Computed values

r2SCAN+rVV10 gives Mg$_{2}$SnSe$_{4}$ [Pnma, No. 62] a volume of 25.0 A^3/atom.
DFT (r2SCAN) predicts that CaMnSb2 [P4/nmm] has a volume of 26.1 A^3/atom.
DFT (r2SCAN) predicts that FeCo$_{2}$Al$_{4}$ [I4/mmm, No. 139] has a volume of 13.0 A^3/atom.
DFT (r2SCAN) predicts that NaBC [P63/mmc] has a volume of 9.4 A^3/atom.
r2SCAN+U predicts that A-lanthana has a volume of 16.4 A^3/atom. In the lab, La2O3 (Ia-3) shows a volume of 18.62 Å³/atom (diffraction).
DFT (r2SCAN) gives Fe$_{8}$Co [I4/mmm, No. 139] a volume of 11.7 A^3/atom.
DFT (r2SCAN) gives Sr2ScF7 [P21/c] a volume of 13.6 A^3/atom.
DFT (r2SCAN) predicts that ditungsten boride [I4/mcm, No. 140] has a volume of 12.3 A^3/atom. Experimentally, W2B (I4/mcm) has a volume of 12.26 Å³/atom (diffraction).
DFT (r2SCAN) gives NiPd$_{2}$ [I4/mmm, No. 139] a volume of 13.6 A^3/atom.
r2SCAN+rVV10 predicts that Pr$_{5}$Ru$_{2}$O$_{12}$ [C2/m, No. 12] has a volume of 14.7 A^3/atom.
hybrid DFT (HSE06) gives Sr$_{4}$FePtO$_{8}$ [Cmmm, No. 65] a volume of 13.5 A^3/atom.
DFT (r2SCAN) predicts that K2SbF5 [Cmcm] has a volume of 16.9 A^3/atom. As measured, K2SbF5 (Cmcm) has a volume of 17.45 Å³/atom (diffraction).
r2SCAN+rVV10 gives Na$_{2}$CaI$_{4}$ [Cmmm, No. 65] a volume of 36.7 A^3/atom.
DFT (r2SCAN) predicts that CeCr2Si2C [P4/mmm] has a volume of 14.3 A^3/atom. In the lab, CeCr2Si2C (P4/mmm) shows a volume of 14.20 Å³/atom (diffraction).
r2SCAN+rVV10 gives CoNbTe$_{2}$ [P2$_{1}$/c, No. 14] a volume of 22.9 A^3/atom. As measured, it has a volume of 22.37 Å³/atom (298 K, diffraction).
DFT (r2SCAN) gives BaSn$_{3}$S$_{4}$ [Pm, No. 6] a volume of 27.1 A^3/atom.
DFT (PBEsol) gives Ni$_{5}$Ir$_{3}$ [Cmmm, No. 65] a volume of 11.8 A^3/atom.
r2SCAN+rVV10 gives CdAs2 [I4122] a volume of 24.9 A^3/atom.
DFT (r2SCAN) predicts that FeCoB [Ima2, No. 46] has a volume of 8.8 A^3/atom.
DFT (r2SCAN) predicts that Ti$_{6}$PtIn [Fm-3m, No. 225] has a volume of 17.1 A^3/atom.
DFT (r2SCAN) gives HfNb$_{3}$ [Fm-3m, No. 225] a volume of 18.9 A^3/atom.
hybrid DFT (HSE06) gives chalcopyrite lithium indium telluride a volume of 33.1 A^3/atom.
rev-vdW-DF2 gives AlGeSe [R-3m, No. 166] a volume of 24.6 A^3/atom.
DFT (r2SCAN) predicts that AgGa$_{2}$Te$_{3}$I [P1, No. 1] has a volume of 33.2 A^3/atom.